crystal, space group, case, expt., functional, calculated band gap [eV]
WC-type BRu, -, at 6 GPa, -, HSE12s, 0.00
FeGe2F6, P-1, -1% biaxial strain in the (001) plane, -, HSE06, 3.34
tantalum niobium tungsten carbide (TaNb₂WC₄), R3m, "R3m ordered phase, 10% dissimilar pairs", -, PBEsol, 0.00
lead silicide (Pb₄Si₃), R3m, -, -, r2SCAN, 0.00
potassium lead arsenide (K₂PbAs₂), Ibam, -, -, HSE06, 1.20
calcium gold arsenide (CaAu₄As₂), R3̄m, at the lattice parameters of CaAu₄Sb₂, -, PBEsol, 0.00
potassium rhodium sulfide (KRhS₂), R3m, -, -, HSEsol+SOC, 2.18
palladium indium fluoride (PdIn₂F₅), P4/mmm, +2% (001) biaxial strain, -, PBEsol, 0.00
K2NiF4-type F₄Rb₂Zn, -, -, -, HSE06, 6.66
Hf₃Se₇Sn₂Te₃, P3m1, -, -, r2SCAN+D3(BJ), 0.00
Pt2Ni2Ge3Si, Pm, -, -, PBEsol, 0.00
Ta2Cr, I4/mmm, +0.5% uniaxial strain along [110], -, r2SCAN, 0.00
intermetallic Sr₂InBi₅, Cmmm, -, -, HSE06, 0.00
titanium platinum sulfide (Ti₃PtS₈), R3̄m, +1.5% (0001) biaxial strain, -, r2SCAN+D3(BJ), 0.44
nickel tungsten oxide (NiWO₄), P2/c, at 6 GPa, "NiWO4 (monoclinic wolframite, P2/c) at ambient pressure: band gap = 3.0 eV (powder, 300 K, optical absorption)", r2SCAN, 1.53
C₆HCl₂N₃O₆, C2, at 1.5 GPa, -, LDA, 2.44
yttrium lutetium nitride (YLuN₂), P3̄m1, +1.2% (0001) biaxial strain, -, LDA, 0.00
BaMgCu2P2, P-3m1, +3% biaxial strain in the (10-10) plane, -, HSEsol, 0.00
InAl3As2P2, P3m1, -1% uniaxial strain along [11-20], -, DD-PBE0, 2.03
intermetallic Pd₄Al, I4/m, at the lattice parameters of Ni₄Al, -, MS-PBEl, 0.00
Pb₃Pt₂Se₃Te₂, R3̄m, -, -, HSE06, 0.00
pyrochlore Ca₂O₇Ta₂, -, +2% (001) biaxial strain, -, DD-RSH-CAM, 4.46
intermetallic CuAuSn, I4/mmm, +3% (001) biaxial strain, -, r2SCAN+SOC, 0.00
B₆Bi₃PSb₂, P3m1, -, -, HSE06, 0.58